Computed values

formula & space group & observed & theory & remark & maximum zone-center phonon frequency (no LO-TO splitting) [cm-1] \\
\hline
LiBF4 & Cmcm & - & r2SCAN+rVV10 & without LO-TO splitting & 1174 \\
ZrNaCsO3 & I4mm & - & r2SCAN & without LO-TO splitting & 708 \\
KBH4 & P63mc & KBH4 (Fm-3m): highest zone-centre phonon 2312 cm⁻¹ (powder, 295 K, Raman) & r2SCAN & without LO-TO splitting & 2412 \\
Mg9Se8I2 & P-3m1 & - & r2SCAN+rVV10 & without LO-TO splitting & 360 \\
HfPbCl6 & P-31c & - & r2SCAN+rVV10 & without LO-TO splitting & 340 \\
TlPt2S3 & P-3m1 & - & r2SCAN+rVV10 & without LO-TO splitting & 356 \\
SbAsO3 & Cc & - & r2SCAN+rVV10 & without LO-TO splitting & 767 \\
Rb3TeO4F & P-43m & - & r2SCAN & without LO-TO splitting & 800 \\